| Compound | Space group | System | Theory | Remark | Result | experimental value |
|---|---|---|---|---|---|---|
| Sr2ZnS2F2 | P-4m2 | - | HSE | - | calculated band-gap energy 3.73 eV | - |
| V₈Rh | I4/mmm, No. 139 | uniaxial [001] strain of +1.2% | HSE | - | mean atomic volume 13.0 A^3/atom | - |
| BeMg3Te3S | Cm | - | r²SCAN | - | m_e* 0.31 m₀ | - |
| K₂CaBr₄ | C2/m, No. 12 | - | r²SCAN | - | one-third of the trace of the high-frequency dielectric tensor 2.732; static refractive index n(0) averaged over directions 1.653 | - |
| AlNiCu | P4mm, No. 99 | - | GGA-PBEsol | - | mean atomic volume 11.9 A^3/atom | - |
| ZrRuIrAl | F4̄3m, No. 216 | - | mTASK | doubtful | harmonic average of the effective mass of holes over crystal directions 0.121 m₀ | - |
| ZrIn2Al | I-4m2 | - | SevenNet-0 (machine-learned potential) | without LO-TO splitting | highest phonon wavenumber at q = 0 (without LO–TO splitting) 207 cm-1 | - |
| GePb3C3Sn | Cm | - | r2SCAN+SOC | - | formation energy 1.10 eV per atom | - |
| SnSi2 | Imm2 | - | DFT-LDA | - | mean atomic volume 23.6 A^3/atom | - |
| K₃AlGa₂O₆ | C2/m, No. 12 | - | GGA-PBEsol | doubtful | harmonic average of the effective mass of holes over crystal directions 1.632 m₀ | - |
| BaSrPd₂Si₂Ge₄ | Amm2, No. 38 | - | HSE12+SOC | - | D(E) averaged from about 0.4 eV below to about 0.4 eV above E_F 0.292 states/eV per atom | - |
| Ga₅PBi₂Sb₂ | R3m, No. 160 | - | r²SCAN | without LO-TO splitting | highest phonon wavenumber at q = 0 (without LO–TO splitting) 337 cm-1 | - |
| SrAuGe | P6̄m2, No. 187 | - | GGA-PBEsol | - | calculated band-gap energy 0.00 eV | - |
| Ni2Al | Fd-3m | on the lattice of Ni2In | r²SCAN | - | D(E) averaged from about 0.2 eV below to about 0.2 eV above E_F 1.158 states/eV per atom; spin polarisation of the electronic states near the Fermi level -45.68 %; maximum site-projected spin moment 0.284 μB | - |
| GeNb₃C₃Sn | R3m, No. 160 | - | r²SCAN | - | D_calc 6.387 g cm⁻³; ⟨d_NN⟩ 2.148 angstrom; a 3.402 angstrom; cell length c 39.39 angstrom; average first-shell bond length around the Nb site 2.077 angstrom | - |
| ZrTaAl | Imma | - | r²SCAN | - | ρ(300 K) 61.5 μΩ-cm | - |
| In5N2PAs2 | R3m | +2.4% biaxial strain in the (0001) plane, other dimensions held | r2SCAN+SOC | - | calculated band-gap energy 0.00 eV | - |
| YCuZnAl₂ | I4mm, No. 107 | - | MACE-MPA-0 (machine-learned potential) | - | bulk modulus 87 GPa | - |
| Ca₅AsP₇ | Cm, No. 8 | - | r²SCAN | - | static relative permittivity 15.5 | - |
| Ga₃PAsSb | Imm2, No. 44 | keeping the Al₃PAsSb lattice | HSE | - | calculated band-gap energy 1.00 eV | - |
| MnRuAl | P4/nmm, No. 129 | - | HSE | without LO-TO splitting | highest phonon wavenumber at q = 0 (without LO–TO splitting) 390 cm-1 | - |
| Rb₂PdAgF₆ | Fm3̄m, No. 225 | - | r²SCAN | - | formation energy -2.11 eV per atom | - |
| Zr₂Ru₃GeSi₃ | Amm2, No. 38 | - | HSE12 | - | calculated band-gap energy 0.00 eV | - |
| IrRh₂Pt | I4̄m2, No. 119 | - | GGA-PBEsol | - | lowest optical phonon frequency at Γ (imaginary shown as negative) 149.3 cm-1; basal-plane resistivity due to electron-phonon scattering at room temperature 6.759 μΩ-cm; phonon-limited resistivity along the c axis at room temperature 8.089 μΩ-cm; electron-phonon coupling constant λ 0.386; conduction-electron mean free path at room temperature 6.728 nm | - |
| ScPt2Al3 | P6/mmm | - | GGA-PBEsol | - | D(E) averaged from about 0.2 eV below to about 0.2 eV above E_F 0.433 states/eV per atom; VRH shear modulus G 73.61 GPa; isotropic Young's modulus in the Voigt–Reuss–Hill (VRH) scheme 188.9 GPa; elastic constant C11 213.7 GPa; elastic constant C12 90.74 GPa; elastic constant C13 96.48 GPa | - |
| VCu3 | Pm-3m | - | r²SCAN | - | a 3.693 angstrom; D_calc 7.966 g cm⁻³; ⟨d_NN⟩ 2.611 angstrom | - |
| YFeO₃ | R3̄c, No. 167 | - | vdW-DF-C09 | doubtful: it includes the strain energy of another functional's geometry | formation energy -2.62 eV per atom | - |
| CuAu-ordered CuAlSe2 | P-4m2 | +1.6% uniaxial strain along [110] | PET-MAD-S 1.6+D3(BJ) (machine-learned potential) | - | mean atomic volume 21.2 A^3/atom | unstrained CuAlSe2 (I-42d): volume 21.54 Å³/atom (diffraction) |
| MoPd3 | Pmm2 | - | EAM (force field) | - | lowest optical phonon frequency at Γ (imaginary shown as negative) 55.14 cm-1 | - |
| HfNbCAl | P6₃mc, No. 186 | - | MS2 | - | D(E) averaged from about 0.2 eV below to about 0.2 eV above E_F 0.291 states/eV per atom | - |
| Rb₂K₃AuO₂Te | Pmm2, No. 25 | - | r2SCAN+D4 | doubtful: it includes the strain energy of another functional's geometry | formation energy -1.18 eV per atom | - |
| Mg₄NiGa | I422, No. 97 | - | GGA-PBEsol | - | mean atomic volume 18.0 A^3/atom | - |